Formula & Symmetry & Case & Theory & Remark & Result & experimental value \\
\hline
rhombohedral Al1 As1 Ga1 Sb1 & R3m, No. 160 & - & PET-MAD-S 1.6 (machine-learned potential) & - & volume 26 Å³ per atom & - \\
trigonal Ca1 Mg2 N2 & P-3m1, No. 164 & - & PET-OMAD-S (machine-learned potential) & - & volume 13 Å³ per atom & - \\
trigonal In1 N3 Sc2 & P-3m1, No. 164 & -2% uniaxial strain along [0001] & DFT (r2SCAN) & - & me* 0.55 mₑ & - \\
hexagonal Ir6 Nb1 W1 & P-6m2, No. 187 & -1% uniaxial strain along [0001] & revPBE & - & DOS within ~0.2 eV of EF 0.434 states/eV per atom & - \\
Ti2IrPtSi4 & Pm & - & DFT (PBE) & - & DOS within ~0.2 eV of EF 0.447 states/eV per atom & - \\
MgSiO3 & C2/m & +3% biaxial strain in the (100) plane, other dimensions held & rigid-ion Morse (force field) & without LO-TO splitting & ω_max(Γ) 870 cm^-1 & unstrained MgSiO3 (R-3): highest zone-centre phonon = 802 cm⁻¹ (powder, 293 K, Raman spectroscopy) \\
CuNiO2 & P-4m2 & - & DFT (PBE) & doubtful: it includes the strain energy of another functional's geometry & formation energy per atom -0.7 eV/atom & - \\
Cu & - & - & DFT (PBE) & - & stiffness matrix element C44 77.81 GPa & C44 = 75.3 GPa (fcc) \\
WMo3S6Se2 & P3m1 & +3% biaxial strain in the (0001) plane & PBE+D3(BJ) & - & εzz (z normal to the (0001) plane) -1.094 % & - \\
trigonal Hf1 Mo2 N4 W1 & P3m1, No. 156 & - & DFT (PBEsol) & - & volume 10 Å³ per atom & - \\
trigonal Ga1 In1 Se2 & P3m1, No. 156 & +1.5% biaxial strain in the (0001) plane & PET-OMAD-S+D3(BJ) (machine-learned potential) & - & E(ε) − E(0) 3.259 meV/atom; mean biaxial stress (tension positive) 1.354 GPa & - \\
cubic Al1 Co1 Mn1 Nb1 & F-43m, No. 216 & -1.5% biaxial strain in the (001) plane, other dimensions held & DFT (PBEsol) & - & avg. NN distance rNN 2.524 Å; minimum first-shell distance around Co 2.524 Å; longest Co bond length in the first coordination shell 2.524 Å & - \\
SnSe & P4/nmm & - & DFT (LDA) & - & lowest q = 0 optical phonon frequency ν_opt (minus sign if imaginary) 51.81 cm^-1 & - \\
rhombohedral Cd1 Ge1 O6 V2 & R3, No. 146 & - & SevenNet-l3i5 (machine-learned potential) & - & lowest q = 0 optical phonon frequency ν_opt (minus sign if imaginary) -55.37 cm^-1 & - \\
tetragonal Ga2 N1 P1 & P-4m2, No. 115 & - & DFT (PBEsol) & - & volume 15 Å³ per atom & - \\
B1 BaTe & - & - & DFT (PBE) & - & Voigt–Reuss–Hill shear modulus 16.60 GPa; Young's modulus (Voigt–Reuss–Hill average) 41.68 GPa; stiffness matrix element C11 66.82 GPa; stiffness matrix element C12 9.16 GPa; stiffness matrix element C44 11.28 GPa & - \\